LaCoSi, film with its surfaces parallel to the (100) planes, thickness ≈ 8 Å, indices referred to the ordered cell by DFT (PBEsol) => computed Eg 0.0 eV
Mg2CdZn3O6 (space group #5) by DFT (PBE) => computed Eg 1.1 eV
Mg2Al3InS8 (space group R-3m) by hybrid DFT (HSE06) => computed Eg 2.7 eV
Si2GeSn (space group R3m), (11-20) surface, 8.2 Å film, hydrogen-capped by DFT (PBE) => computed Eg 1.2 eV
HfPtS4 (space group #10), 2D slab, 2 layers thick by DFT (PBEsol) => computed Eg 0.9 eV
Mg5ZnO6 (space group #65) by DFT (PBEsol) => computed Eg 2.7 eV
YAlN2 (space group #156) by hybrid DFT (HSE06) => computed Eg 2.8 eV
ordered Mg0.25Zn0.75O (space group #215) by GW (G₀W₀@PBE) => computed Eg 2.3 eV [measured: Mg0.25Zn0.75O (alloy, P63mc): band gap = 3.83 eV (film, optical absorption)]